- Co-Ni compound Co3Ni [Pm-3m]: LDA (remark: doubtful) mean Fermi velocity 2.813 10⁵ m/s
- α-PbBiVO5, neutral Bi-site vacancy, 32-atom cell: HSE06 calculated widest gap near the Fermi level 1.310 eV, calculated gap between filled and empty levels 1.063 eV, net spin moment of the cell 1 μB, largest spin moment on one atom 0.202 μB
- L21 MnRu2Sn: r2SCAN (remark: not the ground state) density of states within about 0.2 eV of the Fermi level 0.788 states/eV per atom, mean Fermi velocity 3.091 10⁵ m/s, spin polarisation near the Fermi level 83.83 %, largest spin moment on one atom 3.607 μB [observed: ordered moment 3.4 μB (for Mn, 15 K, neutron powder diffraction)]
- Co2SnGe [P21/c], (001) surface, 5.4 Å film: PBEsol calculated band gap 0.0 eV
- Mg2IrAl3 [P63/mmc], neutral Al-on-Mg antisite, 36-atom cell, from the pure elements: LDA (remark: doubtful: it includes the strain energy of another functional's geometry) defect formation energy 0.5 eV
- CoNiAl6 [R3m], (11-20) surface, 6.9 Å film: BEEF-vdW net moment 0.2 μB per atom
- Mg3ZnO4 [P-43m], neutral O vacancy, 32-atom cell: HSE06 calculated widest gap near the Fermi level 3.200 eV, calculated gap between filled and empty levels 3.200 eV
- Nb8Ge [Fmmm], neutral Ge-on-Nb antisite (next to 2 Ge and 12 Nb), 36-atom cell: HSE06 density of states within about 0.4 eV of the Fermi level 0.723 states/eV per atom
- Sc5GaN6 (scandium gallium nitride) [Pmmm], neutral Sc-site vacancy (site 2 of 3), 48-atom cell: r²SCAN+D3(BJ)-ATM (remark: doubtful: the moment doesn't fit the electron count, so bands are partly filled on this k-mesh) net spin moment of the cell 1.182 μB, largest spin moment on one atom 0.227 μB
- Ca2La4As3N2 [I4/mmm], neutral La-site vacancy, 33-atom cell: HISS density of states within about 0.4 eV of the Fermi level 0.008 states/eV per atom
- BiGaSe3 (bismuth gallium selenide) [P2_1/m], (110) facet, 13.9 Å film: PBEsol electron affinity 4.7 eV
- ordered GaTe0.125Se0.5S0.375 [P3m1], neutral Se-site vacancy (site 2 of 4), 48-atom cell, from the pure elements: rVV10 defect formation energy 2.6 eV
- Y2Ir3Si5 (yttrium iridium silicide) [C2/c], Pb-for-Si substitution (site 1 of 3), 1 in 20: r2SCAN (remark: doubtful: two programs disagree under PBEsol) substitution energy 2.8 eV
- Sc6As5Se [C2/m], neutral interstitial Sc, 36-atom cell: r2SCAN density of states within about 0.4 eV of the Fermi level 0.369 states/eV per atom
- Sc-Zn-Al compound Sc3Zn4Al2 [C2/m], (001) facet, 21.8 Å film: HSE03 (remark: doubtful: it includes the strain energy of another functional's geometry) surface energy 1.2 J/m²
- ScAlO3 perovskite [Pnma], Sr-for-Sc substitution, 1 in 8: PBEsol substitution energy 4.9 eV
- TiMo2AlC2 [P63/mmc], Re substituting for Mo, 1 in 16: SOGGA density of states within about 0.4 eV of the Fermi level 0.445 states/eV per atom
- ordered Rb0.5K0.5MgBi [P4mm], neutral Mg-site vacancy, 24-atom cell: r2SCAN (remark: doubtful: the moment doesn't fit the electron count, so bands are partly filled on this k-mesh) net spin moment of the cell 1.111 μB, largest spin moment on one atom 0.171 μB
- WReSe4 (tungsten rhenium selenide) [Pmmn], sheet, 3 layers: r2SCAN work function 4.3 eV
- ZnIn2GeN4 [I-42m]: TM calculated widest gap near the Fermi level 0.416 eV, calculated gap between filled and empty levels 0.416 eV
- Fr4RbBr5 (francium rubidium bromide) [Immm], (010) facet, 3.6 Å film: PBEsol ionization potential 5.5 eV
- Ti3Ga2O (titanium gallium oxide) [P4_132]: OFR2 density of states within about 0.4 eV of the Fermi level 0.449 states/eV per atom
- Heusler HfNi2Al, (110) facet, 4.3 Å film: HSE12s+SOC work function 3.9 eV
- mcbirneyite (Cu3V2O8): PBEsol+DMFT largest lasting moment of a d shell in the paramagnet 0.875 μB